DFT results

Crystal  Symmetry  Case  experimental value  Method  Result
In2GaN3  P-3m1  10 GPa  -  DD-r²SCANH  calculated smallest direct gap 2.189 eV
SrSiO3  Pm-3m  under uniaxial strain of -0.8% in the [110] direction  unstrained SrSiO3 (C2/c): volume = 14.92 Å³/atom (293 K, diffraction)  PET-MAD-S 1.6 (machine-learned potential)  volume 10 Å³ per atom
TaW3Mo4  Pmmm  -  -  HSE06 hybrid DFT  formation energy -0.1 eV per atom
In2Ga2S3Se  Cm  -  -  EV93  electron effective mass 0.23 electron masses
CaN2  I4/mmm  cell parameters taken from SrN2  -  r²SCAN+D3(BJ)  density of states within about 0.2 eV of the Fermi level 0.502 states/eV per atom; mean Fermi velocity 4.895 10⁵ m/s; Drude plasma energy (mean over directions) 4.801 eV; Drude plasma energy (in the basal plane) 3.974 eV; Drude plasma energy (along c) 6.128 eV; resistivity times mean free path, ρλ (mean over directions) 11.67 10⁻¹⁶ Ω m²
Hf2SnS2Se4  P3m1  (0001)-plane biaxial strain: +3%  -  HISS  calculated smallest direct gap 2.354 eV
Mg3ZnO4  P3m1  -1% uniaxial strain along [0001]  -  r2SCAN meta-GGA  calculated smallest direct gap 2.716 eV
YWN3  R3c  under uniaxial strain of -3% in the [11-20] direction  -  HSE06 hybrid DFT  calculated smallest direct gap 2.464 eV